First-principles data

When TaCo2Al5 in I4/mmm is calculated with HSE06, the volume is 13.4 Å³/atom.
We ran HSE06 on In3GaN3Sb in P3m1 (+1% uniaxial strain along [0001]) and found that its calculated band gap is 0.00 eV.
We ran MACE-MPA-0 (machine-learned potential) on Ni2CuAl in P2/m and found that its lowest optical phonon at the zone centre (negative if imaginary) is 79.44 cm⁻¹.
We ran PET-MAD-S 1.6 (machine-learned potential) on Ga4Al3P2As5 in Imm2 and found that its formation energy is -0.53 eV/atom.
We ran r2SCAN+rVV10+SOC on C2H18HgN2O12S2 in P-1 (at 1 GPa) and found that its electron effective mass is 1.31 m_e.
We ran r2SCAN on Hf3AuN in Pm-3m (-2% biaxial strain in the (110) plane) and found that its volume is 16.5 Å³/atom.
We ran PBEsol+SOC on CsKMnCl4Br2 in I-4m2 and found that its largest spin moment on one atom is 2.925 μB and its largest orbital moment on one atom, in size is 0.005 μB.
We ran HSE06+D3(BJ) on C12H14Ru in P212121 and found that its lowest optical phonon at the zone centre (negative if imaginary) is 24.30 cm⁻¹.
When RuIn3 in P42/mnm is calculated with r2SCAN+rVV10, the formation energy is -0.23 eV/atom.
When LaNiO6Cl in P312 is calculated with PBEsol (remark: not the ground state), the elastic constant C44 is 56.26 GPa, the largest spin moment on one atom is 1.501 μB, the Poisson's ratio (Hill average) is 0.340, the longitudinal speed of sound in a polycrystal is 6.450 km/s, the transverse speed of sound in a polycrystal is 3.175 km/s and the elastic Debye temperature is 467.0 K.
We ran MACE-MPA-0 (machine-learned potential) on Y4CuO7 in C2/m and found that its formation energy is -3.14 eV/atom.
We ran TASK on Mg2Ge (magnesium germanide) in Pnma (+1.6% biaxial strain in the (001) plane, other dimensions held) and found that its density of states within about 0.4 eV of the Fermi level is 0.067 states/eV per atom.
When C5H13Cl3N2Mn in P21 is calculated with optB88-vdW, the magnetic moment is 0.21 μB/atom.
When TaPt4Ni4 in I4/mmm is calculated with PET-OMat-S (machine-learned potential), the volume is 13.8 Å³/atom.
We ran HSE06 on alpha-tellurium dioxide (+2% uniaxial strain along [001], other dimensions held) and found that its calculated band gap is 4.18 eV. When unstrained TeO2 (P41212) is measured, the band gap is 3.58 eV (powder, 295 K, diffuse reflectance).
When SrCaAg2AsP in P-3m1 (+3% biaxial strain in the (0001) plane) is calculated with r2SCAN, the volume is 23.7 Å³/atom.